DFT results

Task: estimate the DFT (PBEsol) result for TaVSe4 (P2/c, no. 13).
Answer: average volume per atom 20.1 Å3/atom

Q: What does DFT (PBEsol) give for Hg8NbMn3 (P3m1, no. 156) (10 GPa)?
A: The average volume per atom is 18.8 Å3/atom.

Task: estimate the DFT (PBEsol) result for Ga3In2P5 (Imm2, no. 44) ((100)-plane biaxial strain: +1.6%).
Answer: average volume per atom 22.6 Å3/atom

Q: What does rev-vdW-DF2 give for Ta2S8ICl (C2)?
A: The average volume per atom is 23.7 Å3/atom.

Experimentally, Ca2CrN3 (P-1) has a volume of 13.78 Å³/atom (173 K, diffraction).
Task: estimate the GAM result for Ca2CrN3 (P-1).
Answer: average volume per atom 14.1 Å3/atom

Q: What does SevenNet-l3i5 (machine-learned potential) give for Sn3SiC (Cm, no. 8)?
A: The average volume per atom is 23.6 Å3/atom.

Task: estimate the MACE-MPA-0 (machine-learned potential) result for AlB3N4 (Amm2, no. 38).
Answer: average volume per atom 7.2 Å3/atom

Q: What does DFT (PBEsol) give for TbNaSe2 (R-3m, no. 166) ((11-20)-plane biaxial strain: +1.5%)?
A: The average volume per atom is 25.7 Å3/atom.

As measured, unstrained AlPd2Sr2 (Fdd2) has a volume of 24.52 Å³/atom (293 K, diffraction).
Q: What does PET-OMat-S (machine-learned potential) give for AlPd2Sr2 (Fdd2, no. 43) ((001)-plane biaxial strain: -1%)?
A: The average volume per atom is 24.9 Å3/atom.

Q: What does hybrid DFT (HSE06) give for Mg2PbSnTe4 (P2/m)?
A: The average volume per atom is 29.8 Å3/atom.

Task: estimate the SevenNet-l3i5 (machine-learned potential) result for Cu2SrGeO4 (I-42m, no. 121).
Answer: average volume per atom 12.9 Å3/atom

Task: estimate the DFT (r2SCAN) result for WNi3 (P63/mmc).
Answer: average volume per atom 11.7 Å3/atom